First-principles data

AlGaO6Te [P-421m] / HSE06 hybrid DFT / magnetic moment per atom 0.00 μB/atom
SbAs [P63mc], (10-10) surface / r2SCAN meta-GGA / surface energy per unit area 0.16 J m⁻²
Pb2Te3 [C2/c] / r2SCAN+rVV10 / formation energy per atom -0.31 eV atom⁻¹
N11NaSi6Th2 [P4bm] / r2SCAN meta-GGA / computed energy band gap 2.94 eV
lithium vanadium disulfide (LiVS2) [P63/mmc], temperature: 300 / Boltzmann equation in r2SCAN (remark: without scattering by spins) / directionally averaged lattice thermal conductivity κ_L at room temperature from the r2SCAN phonon BTE 12.45 W/(m·K) / smallest principal value of the lattice thermal conductivity tensor at room temperature calculated with the r²SCAN functional 3.53 W/(m·K) / lattice thermal conductivity anisotropy κ_max/κ_min at room temperature (r2SCAN) 4.8
Al2Cu2Li5 [P-3m1] / r2SCAN meta-GGA / volume per atom 14.2 Å³ per atom
Ba2F9NTi2 [P-1] / r2SCANh / volume per atom 14.6 Å³ per atom
BeO3Si [R-3c] / DD-r2SCANH / computed energy band gap 10.03 eV
Ca2S3Y [P-3m1] / r2SCAN meta-GGA / smallest principal plasma frequency ħω_p 1.59 eV / intermediate-to-maximum principal plasma frequency ratio 1 / integrated solar absorptance A_sol of an optically flat surface 58 % / daylight transmittance at a film thickness of 10 nm 93 % / localized surface plasmon resonance quality factor −ε_1/ε_2 at 633 nm 0.20 / reflectance (633 nm) 18 %
NbTi [Cmmm] / r2SCAN meta-GGA / formation energy per atom 0.05 eV atom⁻¹
LaPtRh3SbTe3Y3 [R3m], temperature: 600, bands: hse06, carriers: holes, doping: 19 / derived from AMSET without the carriers' screening of phonons (r2SCAN's bands fitted to HSE06's, with spin-orbit coupling), and from the phonons' Boltzmann equation (r2SCAN+rVV10) / dimensionless figure of merit at 600 K, optimized over hole concentration, with the phonon thermal conductivity scaled from 300 K 1.06
Ag3LiNi2O6 [C2/m], temperature: 600, bands: hse06, carriers: electrons, doping: 19 / perturbation theory (r2SCAN+U) / ε_inf specified in the AMSET settings 12.4
CdSSe [P213] / r2SCAN+rVV10 / modulus of elasticity in shear 25 GPa / modulus of elasticity 66 GPa
AlSi2 [I41/amd] / r2SCAN meta-GGA / modulus of elasticity in shear 29 GPa / modulus of elasticity 78 GPa
AuSbTe [C2/c] / HSE06 hybrid DFT / computed minimum vertical gap between the valence and conduction bands 0.70 eV
ordered CuBTe0.25Se1.75 [P1] / r2SCAN meta-GGA / density 5.79 g/cm3 / energy relative to competing phases 76 meV/atom / cohesive energy of the solid 3.91 eV atom⁻¹
CoO4PbSi [Cc] / r2SCAN+U / incompressibility 65 GPa
potassium iodate (KIO3) [R3c], (11-20)-oriented surface / r2SCAN meta-GGA / IP 6.27 eV
Al7B24Ti4 [P6mm] / r2SCAN meta-GGA / magnetic moment per atom 0.00 μB/atom
columbite-type magnesium metaniobate / HSE06 hybrid DFT / computed minimum vertical gap between the valence and conduction bands 5.30 eV / density 5.00 g/cm3 / energy relative to competing phases -44 meV/atom [experiment: optical gap = 4.2 eV (single crystal, 15 K, optical absorption edge), density = 5.04 g/cm³ (columbite)]
ordered In0.5Ga1.5O3 [R3], carriers: electrons / PBEsol, with the gap widened to HSE06's / electronic dielectric constant with a scissor shift to the HSE06 band gap 4.1 / static relative permittivity ε_r with the bandgap opened to match HSE06 14.7
Hf2Si3 (111) surface [Pmmn] / r2SCAN+rVV10 / E_vac − E_F 4.44 eV
Co3Ge3RhSn3Te6 [R-3], temperature: 300, carriers: electrons, doping: 19 / r2SCAN meta-GGA / longitudinal elastic constant c_l (input to AMSET) 160 GPa
Ge2SnTe3 [Cm] / Boltzmann equation in r2SCAN+rVV10 / wave-like tunneling fraction of the lattice thermal conductivity at room temperature from the Boltzmann transport equation with r2SCAN 7.00 % / highest-to-lowest directional ratio of lattice thermal conductivity κ_l at room temperature obtained by solving the BTE with r2SCAN force constants 1.76 / lowest principal lattice thermal conductivity at room temperature from the phonon Boltzmann equation with r2SCAN force constants 1.41 W/(m·K) / ⟨Γ/ω⟩ (phonon BTE, r2SCAN, 300 K) 2.00 % / directionally averaged lattice thermal conductivity κ_L at room temperature from the r2SCAN phonon BTE 2.09 W/(m·K)
ClCuPdSe2 [Pnma], temperature: 600, bands: hse06, carriers: electrons, doping: 19 / r2SCAN's bands fitted to HSE06's (with spin-orbit coupling) / HSE06 band gap of the underlying bands, including spin–orbit coupling 1.32 eV
Gd2N2O5Ta2 (100) surface [I4122] / r2SCAN meta-GGA / surface energy per unit area 2.27 J m⁻²
Ca2Ga2O5 [Ima2] / r2SCAN meta-GGA / formation energy per atom -2.63 eV atom⁻¹
spinel MgO4Rh2 [Fd-3m] / r2SCAN+U / density 6.26 g/cm3
AgCuO2 [P63/mmc] / r2SCAN+U / thermal-conductivity-weighted median phonon mean free path Λ_50 at room temperature (Boltzmann transport, r2SCAN with Hubbard U) 54.1 nm / r2SCAN+U BTE 4ph share of heat-carrying phonon scattering at room temperature 13.9 %
O2S3Th3 [I4/mmm] / r2SCAN meta-GGA / intermediate-to-maximum principal plasma frequency ratio 1 / integrated solar absorptance A_sol of an optically flat surface 69 % / localized surface plasmon resonance quality factor −ε_1/ε_2 at 1064 nm 0.68 / reflectance (1064 nm) 62 % / ΔR between polarizations at 1064 nm 21 points
AsP [P3m1], bands: hse06, direction: fastest, kelvin: 300, field: 100, length: 50 / ensemble Monte Carlo (on r2SCAN's valleys corrected by HSE06) (remark: with couplings borrowed from higher states) / μ_e along the field (Monte Carlo) 790 cm2/V·s
Cd2MgTe3 [Cc] / HSE06 hybrid DFT / computed energy band gap 2.15 eV